DFT results

Crystal & Space group & System & Method & Result & observed \\
\hline
Ga1 Li2 Ni1 O4 & P$\bar{1}$, #2 & - & r2SCAN+U & density 4.98 g/cm³; energy above competing phases 21 meV/atom & - \\
Ge1 Li1 Ru1 & Pnma, #62 & - & derived from the RPA on formation and cohesion (on PBEsol's orbitals) & formation energy per Li atom by the RPA -0.86 eV & - \\
Ni1 O5 P1 V1 & C2/c, #15 & - & r2SCAN+U & theoretical least direct gap 1.36 eV & - \\
Co1 Ni2 V1 & Cmcm, #63 & - & r2SCAN meta-GGA & density 8.66 g/cm³; energy above competing phases 16 meV/atom; cohesive energy 4.83 eV/atom; states at Fermi level 0.60 per eV per atom & - \\
Li$_{2}$SeO$_{4}$·H$_{2}$O & P2$_{1}$, #4 & - & DFT (PBE) & volume 11.9 Å³/atom & volume 11.30 Å³/atom (293 K, diffraction) \\
Cr3 F7 & P$\bar{1}$, #2 & - & r2SCAN+U & volume 12.9 Å³/atom & - \\
Cr1 Si1 Th1 & P4/nmm, #129 & - & DFT (PBE) & volume 20.3 Å³/atom & - \\
Cs2LiLuSb2 & P-4m2 & - & HSE06 hybrid DFT & theoretical least direct gap 2.04 eV & - \\
K1 Na3 Si4 & Cc, #9 & - & r2SCAN meta-GGA & density 1.78 g/cm³; energy above competing phases 13 meV/atom; cohesive energy 2.92 eV/atom & - \\
VPO$_{4}$·H$_{2}$O & C2/c, #15 & - & r2SCAN meta-GGA & net moment 0.22 μB/atom & - \\
Br1 F1 Fe2 O2 & P2$_{1}$/m, #11 & - & r2SCAN+rVV10 & energy of formation -1.65 eV/atom & - \\
niobium monoarsenide & P$\bar{6}$m2, #187 & - & the RPA on formation and cohesion (on PBE's orbitals) & formation energy by the RPA -0.78 eV per atom; cohesive energy by the RPA 5.60 eV per atom & - \\
B1 Ir1 S3 & P$\bar{3}$1m, #162 & - & r2SCAN meta-GGA & energy of formation -0.45 eV/atom & - \\
Br4 Co1 K2 & P2$_{1}$/m, #11 & - & r2SCAN meta-GGA & theoretical band gap 2.04 eV & - \\
NpSe & Fm-3m & - & r2SCAN+rVV10 & volume 25.4 Å³/atom & - \\
Ag2 I6 Rb1 Tl1 & P1, #1 & - & r2SCAN+rVV10 & volume 40.1 Å³/atom & - \\
Fe1 Li2 Lu2 O5 & Cm, #8 & - & r2SCAN+U & density 7.42 g/cm³; energy above competing phases 52 meV/atom & - \\
Mg1 O4 Sc2 & R3m, #160 & - & DFT (PBE) & density 3.40 g/cm³; energy above competing phases 103 meV/atom; cohesive energy 6.37 eV/atom & - \\
Ca2 Fe1 Li1 N2 & I$\bar{4}$2m, #121 & - & r2SCAN meta-GGA & largest atomic moment 2.45 μB; magnetisation 0.00 T; lead of parallel spins over the best other order -2 meV per magnetic atom & - \\
Cl6 Cu1 Zr1 & C2, #5 & - & r2SCAN+rVV10 & net moment 0.00 μB/atom & - \\
lithium fluoride & P4$_{2}$/mnm, #136 & - & r2SCAN meta-GGA & density 2.10 g/cm³; energy above competing phases 44 meV/atom; cohesive energy 4.36 eV/atom & LiF (Fm-3m): cohesive energy 4.35 eV per atom (single crystal); LiF (NaCl type, Fm-3m): density 2.64 g/cm³ \\
K4 S8 Sb1 Sc3 & C2/m, #12 & - & r2SCAN+rVV10 & energy of formation -1.74 eV/atom & - \\
MnCu2Zn & Fm-3m & pair: Mn Zn & PET-OMATPES, in a cluster expansion on structures that the potential relaxed and DFT didn't & disordering temperature by a learned potential's cluster expansion 1360 K; temperature of full disorder by a learned potential's cluster expansion 1490 K; share of antisites at 1000 K by a learned potential's cluster expansion 5.3 %; ordering energy by a learned potential's cluster expansion 36 meV per atom & - \\
S4 Sc2 Zn1 & Fd$\bar{3}$m, #227 & gap: HSE06, wavelength: 589, thickness: 500 & r2SCAN+rVV10 with independent particles and HSE06's gap, where absorption reaches 1 per μm & photon energy at which absorption reaches 1 per μm 2.70 eV & - \\
Ga2Te5 & I4/m & - & r2SCAN meta-GGA & bulk modulus 19 GPa & - \\
Y(OH)F$_{2}$·H$_{2}$O & P2$_{1}$/c, #14 & - & r2SCAN meta-GGA & electronic permittivity by r2SCAN 2.59 & - \\
Be2 N2 Zn1 & I4/mmm, #139 & - & DFT (PBEsol) & energy of formation -0.73 eV/atom & - \\
Lu1 O4 Sc1 Sr1 & Cmc2$_{1}$, #36 & - & an optimally tuned hybrid (PBE-based) & tuned share of exact exchange at short range 26.6 %; spread of the Wannier function that it's tuned on 1.24 Å² & - \\
Ca1 Cu2 Si2 & I4/mmm, #139 & - & DFT (PBE) & net moment 0.00 μB/atom & - \\
Be2 Ca1 Si2 & I4/mmm, #139 & - & DFT (PBE) & net moment 0.00 μB/atom & - \\
B2 In1 Ti2 & P$\bar{6}$m2, #187 & - & DFT (PBE) & volume 13.1 Å³/atom & - \\
Cr3 Fe2 Li1 O8 & R$\bar{3}$m, #166 & - & r2SCAN meta-GGA & largest atomic moment 3.60 μB; magnetisation 0.08 T; lead of parallel spins over the best other order -211 meV per magnetic atom & Li0.5FeCr1.5O4 (alloy, spinel): saturation moment per atom 0.0786 μB \\